Calculated properties

PET-OMat-S+D3(BJ) (machine-learned potential) predicts that Ga2SeS in P2/m has an E_form of -0.63 eV/atom. DFT (LDA) predicts that intermetallic LaAgZn2Al in Imm2 has an electronic DOS in a window of about ±0.2 eV centered on the Fermi energy of 0.683 states/eV per atom. SOGGA11 predicts that ordered KBeAs0.25P0.75 in Imm2 has a hole conductivity effective mass (directional harmonic mean) of 0.392 m_0. DFT-r2SCAN gives rubidium potassium cadmium antimonide (Rb2K2CdSb2) in R-3m a density of 3.032 g/cc, an average nearest-neighbour interatomic distance of 3.217 Å, an a of 6.227 Å, a unit-cell edge length c of 29.60 Å and an average distance from the Sb site to its first coordination shell of 2.665 Å. DFT-r2SCAN predicts that intermetallic ZrCu2Hg in Fm-3m (remark: without LO-TO splitting) has a highest optical phonon frequency at Γ of 201 cm^-1. DFT-HSE06 predicts that intermetallic OsPt5 in Cmmm has a volume per atom of 14.9 A^3/atom. rMS-RPBEl gives AlB2-type tantalum diboride in P6/mmm (-2% [11-20] uniaxial strain) an electronic DOS in a window of about ±0.2 eV centered on the Fermi energy of 0.338 states/eV per atom, a mean Fermi speed of 8.800 10⁵ m/s, an energy relative to the unstrained structure of 6.340 meV/atom and a σ_uniaxial (tensile > 0) of -11.32 GPa. PBEsol+DMFT gives intermetallic CoCuSn2 in P-3m1 a largest persistent d-electron local moment in the paramagnet of 0.191 μB, a maximum instantaneous local moment of a d shell of 1.365 μB and a quasi-particle mass in units of the bare band mass of 1.284. HISS+SOC predicts that potassium gallium yttrium oxide (K2GaYO4) in P2/m (remark: without LO-TO splitting) has a highest optical phonon frequency at Γ of 582 cm^-1. DFT-PBEsol predicts that strontium magnesium oxide (Sr5MgO6) in C2/m ((100) biaxial strain, ε_∥ = +3%, ε_⊥ = 0) has an energy relative to the unstrained structure of 19.16 meV/atom and a mean biaxial stress (tension positive) of 6.159 GPa. DFT-r2SCAN predicts that intermetallic PtRh3 in P4/mmm has an E_form of -0.02 eV/atom. DFT-r2SCAN predicts that Ca3Mg3In2 in P-62m has an E_form of -0.26 eV/atom. DFT-PBEsol gives CuLiNaPS4 in I-4 ((001) biaxial strain, ε_∥ = +1.6%, ε_⊥ = 0) an energy relative to the unstrained structure of 3.225 meV/atom and a mean biaxial stress (tension positive) of 1.617 GPa. In the lab, unstrained CdS (P63mc) shows a band gap of 2.4 eV (295 K). DFT-HSE06 gives NaCl-type cadmium sulfide (+0.5% [111] uniaxial strain) a theoretical energy gap of 0.95 eV. As measured, CuGaO2 (Pna21) has a band gap of 1.47 eV (powder, diffuse reflectance absorption edge). DFT-r2SCAN gives 2H delafossite copper gallium oxide a theoretical lowest direct band-gap energy E_dir of 2.139 eV. PBEsol+DMFT predicts that MnK2Cl4Br2 in I4/mmm ((001) biaxial strain, ε_∥ = +2.4%, ε_⊥ = 0) has a largest persistent d-electron local moment in the paramagnet of 3.304 μB and a maximum instantaneous local moment of a d shell of 3.512 μB.